Crystal	Space group	System	Functional	Result	lab value
Li$_4$O(SO$_4$)	F$\bar{4}$3m	-	r2SCAN+D4	formation energy -1.97 eV per atom	-
NaCa2AgSb2	Pmn21	-	HSE06	computed direct band gap 1.04 eV; mass per unit volume 4.69 g/cm^3; E$_{compound}$ − E$_{competing}$ phases 21 meV/atom	-
YbAg$_4$	Pnma	-	PBEsol, at 300 K with vibrations	mean atomic volume at T = 300 K from the PBEsol functional with lattice vibrations 19.15 Å^3/atom	-
CaCuGe	P$\bar{6}$m2	-	r²SCAN	average volume per atom 19.9 Å^3/atom	CaCuGe (Pna21): volume = 19.46 Å³/atom (diffraction)
Y$_3$ThZn$_4$	Im$\bar{3}$m	-	r²SCAN	magnetic moment per atom 0.00 μB/atom	-
Au2TlSb	P-6m2	-	r²SCAN	mass per unit volume 12.47 g/cm^3; E$_{compound}$ − E$_{competing}$ phases 65 meV/atom; cohesive energy per atom 2.90 eV per atom; DOS at E$_F$ 0.36 per eV per atom	-
Ag$_3$BiI$_6$	P312	-	HSE06 with spin-orbit coupling	linear-in-k spin-splitting parameter of the valence band edge from HSE06 0.05 eV Å; overall uniaxial spin fraction at the conduction band minimum in HSE06 43 %; offset of the smallest direct gap above the band gap from the HSE06 hybrid functional with spin-orbit interaction 0.00 eV; overall proportion of VBM spin polarization along one axis from HSE06 100 %; valley splitting energy at the top of the valence band with the HSE06 hybrid functional 0.000 meV	-
Zn$_3$WO$_6$	R$\bar{3}$	-	HSE06	computed energy band gap 3.98 eV	-
NaCu$_2$VS$_4$	P$\bar{4}$2m	-	HSE06	computed energy band gap 1.96 eV	-
YbBr2	Pbcn	-	r2SCAN+rVV10	r2SCAN BTE phonon thermal conductivity κ$_{ph}$ in the direction of poorest heat conduction at 300 K 0.75 W m⁻¹ K⁻¹; proportion of κ$_{lat}$ due to interband phonon tunnelling at 300 K (r2SCAN with vdW interactions) 15 %; mean phonon Γ/ω (r2SCAN+vdW, 300 K) 3.9 %; lattice thermal conductivity anisotropy ratio κ$_{max}$/κ$_{min}$ at 300 K (BTE, r2SCAN) 1.18; mean free path above which phonons carry half of the heat at 300 K (Boltzmann transport, r²SCAN) 15.4 nm; lattice contribution to the thermal conductivity at 300 K (directional average, single isotope per element, r2SCAN + BTE) 0.82 W m⁻¹ K⁻¹	-
YbAg$_5$	F$\bar{4}$3m	-	r²SCAN	elastic modulus (E) 71 GPa	-
BaCdAsI	P$\bar{3}$m1	temperature: 300, bands: hse06, carriers: electrons, doping: 19	perturbation theory (r2SCAN)	optical dielectric constant (AMSET input) 6.8	-